At the r²SCAN level, fluorite-type AuIn2 shows a longitudinal wave velocity v_l of 3.11 km s⁻¹, a transverse acoustic velocity of 1.48 km s⁻¹ and a Debye characteristic temperature of 172 K. Experimentally, it has a Debye temperature of 187 K (CaF2 type, calorimetric, from 1.4-4.2 K heat capacity, low-temperature calorimetry). At the optB86b-vdW level, LaTe3 (space group Cmcm) shows a mean atomic volume of 32.0 Å³/atom. According to r2SCANh, Cs2Ba3(P2O7)2 (space group P2_12_12_1, no. 19) has a calculated band-gap energy of 6.40 eV. According to LDA, A15 Nb3Al has a magnetic moment of 0.00 μB per atom. According to PBE+D3, spinel CuV2S4 has a ΔE_f of -0.81 eV/atom. According to LDA, β-NaFeO2 has a mean atomic volume of 12.6 Å³/atom. Experiment gives NaFeO2 (Pna21) a volume of 13.60 Å³/atom (diffraction). According to HSE06+D3, Ba3P3O10Cl (space group Pca2_1, no. 29) has a calculated direct band gap of 7.20 eV. According to HSEsol, Ba5In4Te4S7 (space group Imm2, no. 44) has a calculated direct band gap of 2.05 eV. Experimentally, it has a band gap of 2.13 eV (optical absorption edge). At the HSEsol level, BaGa2Si2O8 (space group C2/c) shows a calculated band-gap energy of 6.00 eV. According to PBEsol, chalcopyrite CdSiAs2 has an electronic dielectric constant of 13.8. In the lab, CdSiAs2 (I-42d) shows an electronic permittivity of 11.6 (in the basal plane). According to vdW-DF3-opt2, alunite (KAl3(SO4)2(OH)6) has a mean atomic volume of 9.3 Å³/atom. In experiments on it, the volume is 9.32 Å³/atom (diffraction). According to AM05, A15 Ti3Ir (space group Pm-3n) has a mean atomic volume of 15.2 Å³/atom. In experiments on it, the volume is 15.64 Å³/atom (diffraction). According to BEEF-vdW, ScCl3 (space group R-3) has a mean atomic volume of 28.2 Å³/atom. In experiments on it, the volume is 26.11 Å³/atom (293 K, diffraction). At the revPBE+D3 level, Sr2(VO)3(SeO3)5 (space group Pnma, no. 62) shows a mean atomic volume of 14.5 Å³/atom. As measured, it has a volume of 14.57 Å³/atom (293 K, diffraction). According to HSE06+D3, ferroelectric LiNbO3 (space group R3c, no. 161) has a calculated band-gap energy of 5.17 eV. Measurements on it find a band gap of 4.2 eV (trigonal, single crystal). According to PBEsol, DyVO4 (space group I41/amd) has an isotropic shear modulus of 52.1 GPa, an effective isotropic Young modulus Y of 139 GPa, an isotropic transverse contraction ratio of 0.337, an elastic modulus C11 of 258 GPa, an elastic modulus C12 of 51.4 GPa and an elastic modulus C13 of 89.2 GPa. When it is measured, the C11 is 242 GPa (tetragonal I4_1/amd, 298 K, Brillouin scattering) and the C12 is 50 GPa (tetragonal I4_1/amd, 298 K, Brillouin scattering). According to r2SCAN+rVV10, full-Heusler Co2MnSi has a ΔE_f of -0.51 eV/atom. As measured, it has a formation enthalpy of -169 kJ/mol, or -0.439 eV per atom (at 298 K, by direct synthesis calorimetry). At the HSE06 level, green phase BaGd2CuO5 shows a ΔE_f of -2.74 eV/atom. According to RPBE, MoBr3 (space group Pmmn, no. 59) (remark: it relaxed far from the starting structure) has a spin contribution to the Mo magnetic moment of 1.72 Bohr magnetons. According to rVV10, cubic ZnTe has a bulk modulus B_0 of 44 GPa. As measured, it has a bulk modulus of 51 GPa. At the BEEF-vdW level, EuCd2P2 (space group P-3m1, no. 164) shows a lattice parameter along the a axis of 4.390 Å and a c of 7.188 Å. In the lab, it shows a = 4.325, c = 7.177 Å (trigonal CaAl2Si2-type, 298 K, XRD). According to HSE06, YCu2 (space group Imma, no. 74) has a bulk modulus B_0 of 77 GPa. According to r2SCAN+D3, YFe3 (space group R-3m, no. 166) has a magnetic moment of 1.60 μB per atom. Measurements on it find a net moment of 1.33 μB/atom (at 2 K, by SQUID magnetometry, on a polycrystal). At the r2SCAN+D3 level, La2Zr2O7 pyrochlore shows a bulk modulus B_0 of 173 GPa. In experiments on La2Zr2O7 (Fd-3m), the bulk modulus is 168 GPa (powder, synchrotron XRD in a diamond anvil cell). At the B3LYP level, KAg2SbS4 (space group I-42m, no. 121) (structure from r2SCAN with the rVV10 vdW correction) shows a calculated direct band gap of 2.43 eV. According to LAK, B4C (space group Cm, no. 8) has a mean atomic volume of 7.3 Å³/atom. According to B3LYP, Ag2Nb(S2)(P2S6) (space group Pnma, no. 62) has a calculated band-gap energy of 3.11 eV. At the revPBE+D3 level, weissbergite (TlSbS2) (space group P-1) (remark: D3 may have made this false) shows an electronic dielectric constant of 9.35. When it is measured, the electronic permittivity is 10.732 (300 K, refractive index dispersion). According to vdW-DF-cx, Ba2YCu3O7 (space group Pmmm) has a lattice parameter along the a axis of 3.797 Å, a b-axis length of 3.881 Å and a c of 11.518 Å. In the lab, it shows a = 3.82, b = 3.885, c = 11.676 Å (diffraction, on the paper's own axes). At the B3LYP level, BiCu3O2(SeO3)2Cl francisite shows a magnetic moment of 0.20 μB per atom. According to vdW-DF3-opt2, Er (space group P63/mmc) has a bulk modulus B_0 of 46 GPa. In experiments on Er (P63/mmc), the bulk modulus is 44.4 GPa (hexagonal). According to vdW-DF3-opt2, CsCl-type TlCl has a calculated direct band gap of 1.98 eV. Measurements on TlCl (Pm-3m) find a smallest direct gap of 3.41 eV (CsCl structure, 4.2 K, X6+ to X6-).